Simulation summary

InGaO$_3$ [R32], neutral In vacancy defect (VIn), 40-atom supercell, referenced to the pure elements by DFT (PBEsol) => defect formation energy 7.9 eV
W$_2$MoS$_4$Se$_2$ [Cm], two-dimensional crystal, 2-layer by DFT-LDA => hole mass (harmonic mean over directions) 0.910 m_e
(001)-oriented TaNb$_2$C$_3$ surface [I4/mmm], thickness t = 20.2 Å by PW91 => work function 3.8 eV
Sb$_2$SeTe$_2$ [R3m] by PBE+D3(BJ) => calculated band gap 0.2 eV; vs measured: Sb2SeTe2 (alloy, R-3m): band gap 0.38 eV (4.2 K, infrared transmission)
(100)-oriented TaWGe$_4$ surface [Cmmm], thickness t = 7.1 Å by DFT (PBEsol) => density of states within about 0.2 eV of the Fermi level 0.746 states/eV per atom
MoReS$_4$, neutral Mo vacancy defect (VMo) in a sheet, 36-atom supercell, referenced to the pure elements by PW91 => defect formation energy 2.2 eV
(110)-oriented LiRhAl$_2$ surface [Fm$\bar{3}$m], thickness t = 8.5 Å by DFT (PBEsol) => mean distance to the nearest neighbour 2.558 Å, distance between the film's outermost nuclei 8.353 Å, shortest distance between two atoms 2.442 Å
Ga$_3$P$_2$Sb [I$\bar{4}$m2], neutral Sb antisite on the P site (SbP), 30-atom supercell, referenced to the pure elements by PET-OMat-S (machine-learned potential) => defect formation energy 0.6 eV